Crystal & Space group & Case & lab value & Functional & Remark & Result \\
\hline
Pb3CdSSe3 & P4mm & +0.5% biaxial strain in the (001) plane & - & r2SCAN meta-GGA & - & atomic volume 27.6 Å³ per atom \\
potassium gallium hydride (K$_{2}$GaH$_{5}$) & P4/mmm & - & - & DFT-LDA & - & atomic volume 14.0 Å³ per atom \\
Bi$_{3}$SbS$_{3}$ & P2$_{1}$/m & +2% biaxial strain parallel to (100) & - & r2SCAN meta-GGA & - & CBM effective mass 0.19 m₀ \\
HfOSe & P4/nmm & -1.5% biaxial strain parallel to (110) & - & r2SCAN meta-GGA & - & strain energy 6.177 meV/atom; mean in-plane stress (negative in compression) -4.536 GPa \\
ruthenium indium selenide (RuInSe$_{4}$) & P2$_{1}$/c & - & - & DFT (PBEsol) & - & N(E) within ~0.4 eV of E$_{F}$ 0.417 states/eV per atom \\
γ-TeO$_{2}$ & P2$_{1}$2$_{1}$2$_{1}$ & [010], [100] shear strain component = +4.5% & - & HSE06 hybrid DFT & - & nearest-neighbor distance averaged over all atoms 1.862 angstrom; shortest Te nearest-neighbour distance 1.849 angstrom; maximum distance from Te to its first-shell neighbors 2.150 angstrom \\
BiAs$_{7}$O$_{12}$ & P1 & - & - & TASK & - & CBM effective mass 1.15 m₀ \\
Mg$_{4}$S$_{2}$SeTe & P3m1 & -2% biaxial strain parallel to (0001) & - & DFT (PBEsol) & - & cell length a 4.122 angstrom; cell length c 13.78 angstrom; mass density 3.014 g/cm³; nearest-neighbor distance averaged over all atoms 2.505 angstrom; shortest Mg nearest-neighbour distance 2.441 angstrom; maximum distance from Mg to its first-shell neighbors 2.783 angstrom \\
intermetallic CrRh$_{2}$Pb & I4/mmm & in the unit cell of CrRh$_{2}$Sn & - & DFT (PBEsol) & - & total magnetic moment per atom 0.00 μB/atom \\
strontium niobium oxide (SrNbO$_{3}$) & P6$_{3}$mc & under 15 GPa pressure & - & HSEsol & doubtful & theoretical E$_{gap}$ 1.03 eV \\
Ta5W4Al & P4/mmm & - & - & EAM (force field) & - & stiffness matrix element C44 100.3 GPa; Hill-averaged Poisson ratio 0.319; longitudinal wave velocity of the polycrystalline aggregate 4.396 km/s; polycrystalline shear wave velocity 2.266 km/s; Debye temperature Θ$_{D}$ from the average sound velocity 293.4 K \\
BN & P$\bar{6}$m2 & +3% [1$\bar{1}$00] uniaxial strain & BN (hexagonal (h-BN), P63/mmc): smallest direct gap 6.45 eV (film, doped, 300 K, photocurrent excitation spectroscopy) & HLE16 & - & theoretical lowest direct band-gap energy E$_{dir}$ 5.206 eV \\
intermetallic YCuGa & C2/m & - & - & HSE12s+SOC & - & N(E) within ~0.2 eV of E$_{F}$ 0.434 states/eV per atom \\
B$_{7}$NP$_{6}$ & I$\bar{4}$m2 & - & - & r2SCAN meta-GGA & - & direction-averaged hole mass m$_{h}$ (harmonic mean) 0.303 m₀ \\
Ru4CoAu4 & I4/mmm & -3.6% biaxial strain in the (100) plane & - & HSE06 hybrid DFT & doubtful & atomic volume 15.0 Å³ per atom \\
rhodium lead sulfide (RhPbS) & P2$_{1}$/c & - & - & PET-MAD-S 1.6 (machine-learned potential) & - & ΔE$_{f}$ -0.49 eV per atom \\